{"compound": "NaCoNbO4", "space_group": "P4322", "method": "DFT (r2SCAN)", "max. atomic spin moment ms [μB]": 2.660}
{"compound": "NaMgCrF6", "space_group": "P321, trigonal", "method": "DFT (r2SCAN)", "max. atomic spin moment ms [μB]": 2.870}
{"compound": "La4Ni3O10", "space_group": "I4/mmm, tetragonal", "system": "uniaxial strain ε = +1% along [001]", "method": "DFT-PBEsol", "remark": "doubtful", "max. atomic spin moment ms [μB]": 0.108}
{"compound": "Ta3Cr2C", "space_group": "P4132, cubic", "method": "DFT-PBE", "max. atomic spin moment ms [μB]": 0.000}
{"compound": "BaMn6Ni3P5", "space_group": "P63/mmc", "method": "DFT-PBE", "max. atomic spin moment ms [μB]": 0.910}
{"compound": "PbBiFeTiO6", "space_group": "Imm2", "system": "+3% biaxial strain in the (001) plane", "method": "mBJ", "max. atomic spin moment ms [μB]": 4.058}
{"compound": "RbMnPbF7", "space_group": "Cmcm, orthorhombic", "method": "DFT (r2SCAN)", "max. atomic spin moment ms [μB]": 4.510}
{"compound": "MnNBr", "space_group": "P-6m2", "system": "at 3 GPa", "method": "DFT (LDA)", "remark": "not the ground state", "max. atomic spin moment ms [μB]": 4.649}
{"compound": "Cr2PdB", "space_group": "I-4, tetragonal", "method": "DFT-PBE", "max. atomic spin moment ms [μB]": 0.000}
{"compound": "HgMnTe2", "space_group": "R3m, rhombohedral", "system": "fixed CdMnTe2 cell", "method": "DFT-PBE", "max. atomic spin moment ms [μB]": 4.279}
{"compound": "perovskite TlMnF3", "method": "DFT (r2SCAN)", "max. atomic spin moment ms [μB]": 4.577, "observed": "ordered moment 4.9 μB (cubic perovskite, for Mn, 4.2 K, neutron diffraction)"}
{"compound": "Rb3CuMnO4", "space_group": "Cmcm", "method": "PBE+U", "max. atomic spin moment ms [μB]": 3.790}
{"compound": "MnGa4", "space_group": "Im-3m, cubic", "method": "SCAN", "max. atomic spin moment ms [μB]": 1.900, "observed": "ordered moment 0.8 μB (for Mn, at 1.5 K, by neutron powder diffraction, on a polycrystal)"}
{"compound": "Co2GeSi", "space_group": "Pmn21, orthorhombic", "method": "DFT (LDA)", "max. atomic spin moment ms [μB]": 0.000}
{"compound": "Li5CoO4", "space_group": "Aea2, orthorhombic", "method": "DFT (r2SCAN)", "max. atomic spin moment ms [μB]": 2.930}
{"compound": "Mn2SnMoO7", "space_group": "Cm, monoclinic", "method": "DFT (LDA)", "max. atomic spin moment ms [μB]": 4.193}